compound, symmetry, system, method, result, observed
(0001)-oriented Y4BiPdSe3 surface, No. 160, -, r2SCAN+rVV10, E_surf 0.80 J m-2, -
NbSbO4, No. 33, -, r2SCAN+rVV10, dn_avg/dP 13.68 10⁻³ per GPa; stress-optical constant C_max 14.61 per TPa; maximum acousto-optical figure of merit n⁶p²/(ρv³) for longitudinal sound waves 21.57 10⁻¹⁵ s³/kg; maximum n⁷p²/(ρv) for Brillouin scattering 1140 10⁻⁹ m² s/kg, -
MoB, No. 62, -, r2SCAN, V/N 10.3 A^3/atom, MoB (I41/amd): volume 10.23 Å³/atom (diffraction)
Sc2Mg6N, No. 164, compare: mixture, PBEsol, V_PBEsol 20.20 A^3/atom; formation energy calculated with the PBEsol functional -0.480 eV per atom, -
calcite-type TiBO3, No. 167, -, r2SCAN, maximum local moment m_max 0.74 μB; μ0M 0.25 T; E(lowest non-FM order) − E(FM) 3 meV per magnetic atom, -
Li2SrPbV2O8, No. 81, -, r2SCAN, bulk modulus B0 64 GPa, -
Hf3O, R-3c, (0001) surface, r2SCAN, E_surf 2.02 J m-2, -
β-MnO2, No. 136, start: r²SCAN, spin-polarised G₀W₀@r2SCAN, energy separation from the CBM up to the lowest empty d state in one-shot GW on r2SCAN 0.00 eV, -
TlTe2O6, No. 12, -, HSE06, calculated direct band gap 2.60 eV, -
Be2GeO4, Cmc21, -, r2SCAN, V/N 9.1 A^3/atom, -
NbSiTe, No. 129, -, r2SCAN+rVV10, bulk modulus B0 60 GPa, -
RbGdTi2O6, Cmc21, -, HSE06, electronic contribution to the dielectric constant 4.36; minimum optical phonon frequency at q = 0 75 cm-1; highest zone-centre phonon wavenumber with the longitudinal-optical (LO) correction 890 cm-1; mean infrared-active phonon frequency 218 cm-1, -
Bi2MgTiO6, No. 14, -, HSE06, calculated direct band gap 3.61 eV; calculated band gap including spin-orbit coupling 2.97 eV; mass density 8.13 g/cm³; formation energy with respect to competing phases 53 meV/atom, -
Na3Li3Fe3(PO4)4, No. 199, -, r2SCAN+U, formation enthalpy -2.33 eV per atom, -
Be8BAsSe2S6, No. 156, -, r2SCAN, net spin moment 0.00 μ_B/atom, -
VO(AsO4), No. 85, -, HSE06, calculated bandgap 3.81 eV, -